Formula, Symmetry, Case, Functional, Remark, Result, experiment
strontium telluride, P6_3/mmc, -, PET-OMAD-S (machine-learned potential), -, formation energy from the elements -1.68 eV/atom, -
WMo8, I4/mmm, "neutral W on the Mo site (next to 6 Mo and 2 W), cell size N_atoms = 27", hybrid DFT (HSE06), -, average DOS within approximately ±0.4 eV of the Fermi level 0.468 states/eV per atom, -
In2Te, P-3m1, "(0001) slab, 16.6 Å thick", DFT (PBEsol), -, electron work function 3.80 eV, -
Mo2S2SeTe, Pm, "ultrathin sheet, 3L", rVV10, -, cleavage energy E_cl 0.51 J/m², -
CaScCuSe3, P2_1/m, "neutral Li interstitial defect, 24-atom supercell, referenced to the pure elements", MS-B86bl, doubtful: it includes the strain energy of another functional's geometry, formation energy -0.25 eV, -
YbNi2P2, I4/mmm, "(100) surface, 11.5 Å film", HISS, -, electron work function 4.07 eV, -
SrZrPd2, P4/mmm, -, MACE-MPA-0 (machine-learned potential), -, isotropic shear modulus μ (Hill approximation) 29.89 GPa; aggregate Young's modulus Y (VRH) 77.80 GPa; c11 110.1 GPa; c12 58.53 GPa; c13 35.95 GPa; c33 109.1 GPa, -
enargite-type copper selenophosphate, -, "Pb substitutional on Cu (site 1 of 2), 1/12 substitution", hybrid DFT (HSE06), -, calculated largest gap near E_F 0.564 eV; calculated E_LUMO − E_HOMO 0.000 eV, "Cu3PSe4 (Pmn21): optical gap = 1.4 eV (at room temperature, by diffuse reflectance, on a powder)"